orthorhombic Rb2Pd3Se4 (Fddd, orthorhombic) by r2SCAN -> theoretical minimum vertical band gap 1.205 eV
HfGa2-type TiAl2 by revPBE -> DOS near EF (about ±0.4 eV) 0.435 states/eV per atom
Sr2HfTiO6 (I4/m), (100) surface, 5.6 Å film by PBE -> ionization potential 5.4 eV
InGaSe2 (P-3m1) by r2SCAN+D3(BJ)+SOC (remark: doubtful: it includes the strain energy of another functional's geometry) -> formation energy per atom -0.6 eV/atom
tetragonal ScGaAlN3 (I4mm, tetragonal), Hg substituting for Al, -2% biaxial strain in the (001) plane, 1/5 doping by HSE06 -> theoretical maximum gap around the Fermi energy 1.244 eV, theoretical energy separation between the highest filled and lowest empty states 0.150 eV, maximum spin magnetic moment on a single atom 0.133 Bohr magnetons
YTaSi2 (Pmc21), (010) surface, 15.9 Å film by RPBE -> DOS near EF (about ±0.2 eV) 0.488 states/eV per atom
stishovite (SiO2), (100) surface, d_slab = 4.2 Å by PBEsol -> theoretical minimum vertical band gap 4.632 eV [measured: bulk SiO2 (P42/mnm): optical gap = 8.75 eV (single crystal, 290 K, optical absorption threshold)]
trigonal ordered Zr0.5Ti0.5S2 (P-3m1, trigonal), neutral vacant Zr site, supercell size: 24 atoms, reference: pure elements by PBE+D3(BJ) -> formation energy E_f 8.9 eV
triclinic Li9Al4 (100) (P-1, triclinic), d_slab = 8.7 Å by PBE -> DOS near EF (about ±0.2 eV) 0.436 states/eV per atom
orthorhombic Na4Fe3ZnAs4 (Pmm2, orthorhombic) by PBE -> DOS near EF (about ±0.4 eV) 0.623 states/eV per atom, spin polarization around the Fermi energy -30.33 %, maximum spin magnetic moment on a single atom 2.562 Bohr magnetons
tetragonal VFe3N (P4/mmm, tetragonal) by PBEsol (remark: doubtful) -> net magnetic moment μ 0.8 μB/atom
cubic ordered Al0.75Ga0.25As (P-43m, cubic), neutral vacant Al site, cell size N_atoms = 32 by PBEsol+D3 (remark: doubtful: the moment doesn't fit the electron count, so bands are partly filled on this k-mesh) -> net μ_spin per cell 1.786 Bohr magnetons, maximum spin magnetic moment on a single atom 0.119 Bohr magnetons
hexagonal WSi2 (0001) (P6222, hexagonal), d_slab = 6.6 Å by PBE -> work function 4.3 eV [measured: WSi2 (I4/mmm): work function = 4.7 eV (approximate mid-value of reported values)]
rhombohedral ordered Mg0.5Cd0.5S0.5Se0.5 (R3m, rhombohedral) by LDA -> theoretical maximum gap around the Fermi energy 1.571 eV, theoretical energy separation between the highest filled and lowest empty states 1.571 eV
ZnGeCSe (R3m) by PET-OMAD-S (machine-learned potential) -> wavenumber of the lowest-lying optical phonon at the Brillouin zone centre (negative if imaginary) 72.30 cm-1
orthorhombic Bi2Se3 (010) (Pnma, orthorhombic), d_slab = 8.2 Å by PBEsol -> surface energy γ 0.3 J m⁻²
orthorhombic ordered Cs0.5K0.5Br0.5I0.5 (Pmm2, orthorhombic), neutral vacant K site, biaxially strained by +1% in the (100) plane (ordered-cell indices), supercell of 32 atoms by r2SCAN -> maximum spin magnetic moment on a single atom 0.083 Bohr magnetons
orthorhombic K2Na2Pb2P3N (Fmm2, orthorhombic) by PBE -> average nearest-neighbor distance around P (CN = 4) 2.782 angstrom
wurtzite AlP (10-10) (P63mc, hexagonal), d_slab = 6.7 Å by HSE06@PBE -> theoretical minimum vertical band gap 2.931 eV [measured: bulk AlP (F-43m): smallest direct gap = 3.62 eV]
Pt2GeSi (Pmn21), (100) surface, 3.6 Å film by PBE -> work function 4.7 eV
LaNi2SnSi (I4mm), (100) surface, 6.4 Å film by PBE -> theoretical VBM–CBM gap 0.0 eV
GeSi11 (Pmm2), neutral Si vacancy (site 6 of 7), 24-atom cell, Ge-rich by PBEsol -> formation energy E_f 3.4 eV
alpha-quartz GeO2 (0001), d_slab = 9.6 Å by HSE06@PBE -> CBM depth below vacuum 4.5 eV
ScBC, (11-20) film, thickness ≈ 7 Å, Li substituted for the outermost Sc by PBEsol -> average nearest-neighbor distance 1.836 angstrom, thickness t measured between outermost atomic centres 6.185 angstrom, minimum distance d_min from a substitution site to any atom in the rest of the slab 2.549 angstrom
LiF (Fm-3m), Se substituting for F, 1 in 16 by SevenNet-l3i5 (machine-learned potential) (remark: doubtful) -> substitutional energy 6.9 eV
monoclinic BiSb3Se2Te4 (Pm, monoclinic) by SevenNet-l3i5+D3(BJ) (machine-learned potential) -> wavenumber of the lowest-lying optical phonon at the Brillouin zone centre (negative if imaginary) 39.73 cm-1
tetragonal YGaN2 (P-4m2, tetragonal), neutral vacant Ga site, supercell size: 32 atoms, reference: pure elements by MACE-MPA-0+D3(BJ) (machine-learned potential) -> formation energy E_f 4.3 eV
trigonal ZrSnS4 (P-3m1, trigonal), Se substituting for S (site 2 of 4), sublattice concentration 1/24 by optB88-vdW -> theoretical maximum gap around the Fermi energy 0.750 eV, theoretical energy separation between the highest filled and lowest empty states 0.750 eV
HgTe (I-4m2), (100) surface, 8.8 Å film by r2SCAN+rVV10 -> work function 4.8 eV [measured: HgTe (F-43m): work function = 5.9 eV]
orthorhombic La3ScO6 (Amm2, orthorhombic) by r2SCAN -> theoretical maximum gap around the Fermi energy 4.089 eV, theoretical energy separation between the highest filled and lowest empty states 4.089 eV
MnP-type PtSi (001), d_slab = 12.0 Å by MACE-MPA-0 (machine-learned potential) -> surface energy γ 1.4 J m⁻²
cubic LiAlF4 (P-43m, cubic) by SevenNet-0 (machine-learned potential) -> formation energy per atom -3.2 eV/atom